Q: What does PET-OMat-S (machine-learned potential) give for Ti2Al [P6_3/mmc]?
A: The volume is 16.5 Å³/atom.

Task: estimate the HSE06 result for NbPt2 [I4/mmm].
Answer: volume 16.0 Å³/atom
In experiments on NbPt2 (Immm), the volume is 15.60 Å³/atom (diffraction).

Q: What does AM05 give for HfRh2Ga [Immm]?
A: The density of states within about 0.4 eV of the Fermi level is 0.300 states/eV per atom.

Q: What does r²SCAN+D3(BJ) give for TiTeSe4 [C2/m]?
A: The density is 5.436 g/cm³, the mean distance to the nearest neighbour is 2.610 Å, the lattice constant a is 13.69 Å, the lattice constant b is 3.730 Å, the lattice constant c is 6.666 Å and the β of the conventional cell is 118.1 °.

Task: estimate the r²SCAN+D3(BJ) result for AlCrO2Cl2 [Pmm2] (remark: doubtful: two programs disagree under rVV10).
Answer: mean electron effective mass 1.64 m_e

Task: estimate the r²SCAN result for ordered CdS0.25Te0.75 [Pmm2].
Answer: formation energy -0.61 eV/atom

Q: What does rigid-ion Morse (force field) give for CaZn4O5 [C2/m]?
A: The lowest optical phonon at the zone centre (negative if imaginary) is 124.0 cm⁻¹.

Q: What does SevenNet-l3i5 (machine-learned potential) give for ZrPbO4 [Cmmm]?
A: The formation energy is -2.04 eV/atom.

Q: What does SevenNet-0 (machine-learned potential) give for Nb2Sn [Cmmm] (remark: without LO-TO splitting)?
A: The highest zone-center phonon frequency is 191 cm-1.

Task: estimate the SG4 result for V2Ru3Zn [P4/mmm].
Answer: computed band gap 0.00 eV

Q: What does PBEsol give for ScTaO4 (scandium tantalate) [C2/m]?
A: The mean electron effective mass is 0.93 m_e.

Q: What does SevenNet-0 (machine-learned potential) give for Cu2ZnGeTe3S [Cm]?
A: The formation energy is -0.26 eV/atom.

Task: estimate the PBEsol result for NaCaHgSb [F-43m].
Answer: formation energy -0.65 eV/atom

Q: What does HSE06 give for Cd6S4SeTe [P3m1]?
A: The computed smallest direct gap is 0.669 eV.

Task: estimate the rVV10 result for TiWSSe3 [P3m1].
Answer: formation energy -0.79 eV/atom

Q: What does r²SCAN give for LiO (lithium peroxide) [P4_2/mnm] (at a pressure of 12 GPa) (remark: without LO-TO splitting)?
A: The highest zone-center phonon frequency is 891 cm-1.
As measured, LiO (P63/mmc) at ambient pressure has a highest zone-centre phonon of 790 cm⁻¹ (powder, Raman).

Task: estimate the LDA result for CoNi3 [P4/mmm].
Answer: net magnetic moment 0.84 μB/atom
In the lab, Co0.25Ni0.75 (alloy, Fm-3m) shows a saturation moment per atom of 0.89 μB.

Q: What does PBEsol give for Mg2Rh [C2/m]?
A: The volume is 16.8 Å³/atom.

Task: estimate the MACE-MPA-0 (machine-learned potential) result for Sc2HfCo3 [P4/mmm].
Answer: highest zone-centre vibration of the computed cell 260.0 cm⁻¹

Q: What does PET-OMat-S (machine-learned potential) give for HfScInAl [I4/mmm]?
A: The elastic constant C44 is 65.68 GPa, the Poisson's ratio (Hill average) is 0.282, the longitudinal speed of sound in a polycrystal is 4.358 km/s, the transverse speed of sound in a polycrystal is 2.400 km/s and the elastic Debye temperature is 290.7 K.

Q: What does rVV10 give for ordered In2Se2.5S0.5 [Cm] (-1.2% uniaxial deformation along [010])?
A: The computed band gap is 0.28 eV.

Q: What does PET-OMat-S (machine-learned potential) give for Ti2InC [P63/mmc]?
A: The lowest optical phonon at the zone centre (negative if imaginary) is 61.99 cm⁻¹.

Q: What does r²SCAN give for ordered Mg0.5Hg0.5Se [R3m]?
A: The density is 5.703 g/cm³, the mean distance to the nearest neighbour is 2.605 Å, the lattice constant a is 4.303 Å, the lattice constant c is 20.86 Å and the mean distance from the Hg site to its 4 nearest neighbours is 2.666 Å.

Q: What does PBEsol give for ordered Ba2AuAs0.5P0.5 [P2/m]?
A: The shear modulus (Hill average) is 14.24 GPa, the Young's modulus (Hill average) is 36.70 GPa, the Poisson's ratio (Hill average) is 0.288, the longitudinal speed of sound in a polycrystal is 2.787 km/s and the transverse speed of sound in a polycrystal is 1.520 km/s.

Task: estimate the PBEsol result for Zn5Cu4 [I4/mmm] (at a pressure of 4 GPa) (remark: without LO-TO splitting).
Answer: highest zone-center phonon frequency 217 cm-1

Q: What does HSE03 give for PdCu [P-6m2]?
A: The density of states within about 0.2 eV of the Fermi level is 0.356 states/eV per atom and the mean Fermi velocity is 7.693 10⁵ m/s.

Task: estimate the WC result for TiRu2NiAl2 [Cmmm].
Answer: density of states within about 0.2 eV of the Fermi level 0.228 states/eV per atom

Task: estimate the HSE06 result for V2NbFe [Fm-3m].
Answer: lowest optical phonon at the zone centre (negative if imaginary) 226.3 cm⁻¹

Task: estimate the r²SCAN result for Ru2Cu [R32].
Answer: density 11.31 g/cm³, mean distance to the nearest neighbour 2.606 Å, lattice constant a 4.622 Å, lattice constant c 12.65 Å and mean distance from the Cu site to its 12 nearest neighbours 2.638 Å

Q: What does PET-OMAD-S (machine-learned potential) give for MgCdZnO3 [P6_3mc]?
A: The bulk modulus is 116 GPa.

Q: What does BEEF-vdW give for beta-strontium cyanamide?
A: The volume is 17.8 Å³/atom.
Experimentally, SrCN2 (R-3m) has a volume of 17.12 Å³/atom (293 K, diffraction).

Task: estimate the r²SCAN+D3(BJ) result for YInO3 [Pnma] (+1.6% biaxial strain in the (010) plane).
Answer: volume 13.0 Å³/atom
As measured, unstrained YInO3 (P63cm) has a volume of 13.86 Å³/atom (diffraction).